Simulation summary

When TiSb2 (space group P4/nmm) is calculated with DFT (PBEsol), the atomic volume is 21.9 Å³ per atom. Experiment gives TiSb2 (I4/mcm) a volume of 21.51 Å³/atom (293 K, diffraction).

We ran PET-OMAD-S+D3(BJ) (machine-learned potential) on Ga1 In1 Sb2 (space group #115) (superlattice period 4 + 4) and found that its atomic volume is 30.3 Å³ per atom.

We ran MACE-MPA-0 (machine-learned potential) on N5 Nb4 (space group #87) (ε_[100] = +1.5%, uniaxial) and found that its atomic volume is 11.5 Å³ per atom. In the lab, unstrained N5 Nb4 (I4/m) shows a volume of 11.28 Å³/atom (diffraction).

When Si5 Sn1 (space group #36) is calculated with DFT (PBEsol), the atomic volume is 23.6 Å³ per atom.

We ran OFR2 on Ir2 V1 Zn1 (space group #123) (+1% biaxial strain parallel to (001)) and found that its atomic volume is 13.7 Å³ per atom.

We ran r2SCAN+rVV10 on Br1 H4 I1 Rb6 (space group #12) and found that its atomic volume is 32.3 Å³ per atom.

When Cr1 Ta2 Ti1 (space group #123) is calculated with MACE-MPA-0 (machine-learned potential), the atomic volume is 16.3 Å³ per atom.

When Ag1 Al1 Ni1 Ti1 (space group #216) is calculated with DFT (PBEsol), the atomic volume is 14.3 Å³ per atom.

We ran PET-OMAD-S+D3(BJ) (machine-learned potential) on Sb2 Se2 Te1 (space group #166) (at p = 1.5 GPa) and found that its atomic volume is 25.6 Å³ per atom. As measured, Sb2 Se2 Te1 (R3m) at ambient pressure has a volume of 28.79 Å³/atom (diffraction).

When NbRu2Al (space group Fm-3m) (+1.5% uniaxial strain along [111]) is calculated with SevenNet-0 (machine-learned potential), the atomic volume is 14.9 Å³ per atom. Experiment gives unstrained NbRu2Al (Fm-3m) a volume of 14.43 Å³/atom (diffraction).

We ran DFT (r2SCAN) on Cd4 Se1 Te3 (space group #38) and found that its atomic volume is 35.3 Å³ per atom.

When Se2 Sn1 Sr1 (space group #166) is calculated with MS-B86bl, the atomic volume is 30.2 Å³ per atom.

We ran DFT (PBEsol) on Ba1 Co1 Rh1 Sb2 (space group #119) and found that its atomic volume is 22.9 Å³ per atom.

When TlSe-type InGaTe2 (space group #140) (at p = 1 GPa) is calculated with DFT (r2SCAN), the atomic volume is 29.7 Å³ per atom.

We ran MACE-MPA-0 (machine-learned potential) on ZnSnO3 (space group Amm2) and found that its atomic volume is 17.3 Å³ per atom.

We ran hybrid DFT (HSE06) on Bi1 Cu1 Sn1 (space group #216) and found that its atomic volume is 24.5 Å³ per atom.

We ran rVV10 on Hf1 Se3 Te1 Zr1 (space group #156) (+1% biaxial strain parallel to (0001)) and found that its atomic volume is 27.6 Å³ per atom.

We ran hybrid DFT (HSE06) on Al5 As2 Sb3 (space group #8) (+0.75% biaxial strain parallel to (001)) and found that its atomic volume is 26.9 Å³ per atom.

When Nb3Ta2Mo (space group Amm2) is calculated with DFT (r2SCAN), the atomic volume is 17.6 Å³ per atom.

We ran OFR2 on Nb1 V1 (space group #65) and found that its atomic volume is 15.5 Å³ per atom.

We ran DFT-LDA on Hf1 S1 Se1 (space group #156) (at p = 2 GPa) and found that its atomic volume is 21.0 Å³ per atom.

When In1 Pd2 Ta1 (space group #123) is calculated with HISS, the atomic volume is 16.6 Å³ per atom.

We ran optPBE-vdW on Ag1 Cd3 Ta6 (space group #38) and found that its atomic volume is 19.3 Å³ per atom.

When Ir1 Mo1 O6 Ru1 (space group #156) (-1% biaxial strain parallel to (0001)) is calculated with DFT (r2SCAN), the atomic volume is 9.6 Å³ per atom.